According to TM, an Au dopant on a Zn site (Au(Zn)) (next to 2 Ag, 2 Ti and 8 Zn) in Ti-Ag-Zn compound TiAgZn6 in P4/mmm, #123 (site fraction 1/24) has a near-Fermi-level density of states (DOS, window half-width ≈ 0.4 eV) of 0.376 states/eV per atom. According to r2SCAN, the (001) face of yttrium selenide (Y2Se3) in Fddd, #70 (18.1-Å-thick slab) has a CBM depth below vacuum of 3.54 eV. At the r2SCAN+D3(BJ)-ATM level, a Nb dopant on a vanadium site (Nb(V)) in gallium vanadium oxide (GaVO4) in Cmcm, #63 (site fraction 1/6) (remark: doubtful: it includes the strain energy of another functional's geometry) shows a substitution energy E_sub of -0.45 eV. At the LDA level, a thin (001)-oriented layer of Fe-Co-Ni compound FeCo6Ni2 (approximately 10 Å thick, indexed in the ordered unit cell, with Pd on the outermost Co sites) shows a total magnetic moment per atom of 1.22 μ_B/atom. At the HSE06 level, a Bi dopant on a Sn site (Bi(Sn)) (site 2 of 2) in copper tin antimonide (CuSn2Sb3) in Cc, #9 (site fraction 1/12) shows a near-Fermi-level density of states (DOS, window half-width ≈ 0.4 eV) of 0.117 states/eV per atom. According to MACE-MPA-0 (machine-learned potential), HfV2WN2 in P4mm has an elastic stiffness coefficient c44 of 95.15 GPa, a polycrystalline Poisson's ratio ν (Hill average) of 0.314, an aggregate compressional wave velocity V_P of 6.100 km s⁻¹, a transverse elastic wave velocity in the polycrystal of 3.179 km s⁻¹ and a Debye temperature (elastic) of 464.6 K. At the r2SCAN level, SrHBr2 in Pm shows a bulk modulus K of 22 GPa. At the PBEsol level, thortveitite-type Er2Si2O7 shows a cell length a of 6.834 angstrom, a unit-cell edge length b of 8.888 angstrom, a c-axis length of 4.737 angstrom, a density ρ of 5.924 g/cc, an average nearest-neighbor distance ⟨d_NN⟩ of 1.743 angstrom and a conventional-cell β of 101.6 deg. In the lab, it shows a = 6.853, b = 8.945, c = 4.722 Å (C-type thortveitite, monoclinic, 4 K, neutron powder diffraction, on the paper's own axes) and a density of 5.78 g/cm³ (type C (monoclinic), powder, 293 K, pycnometer).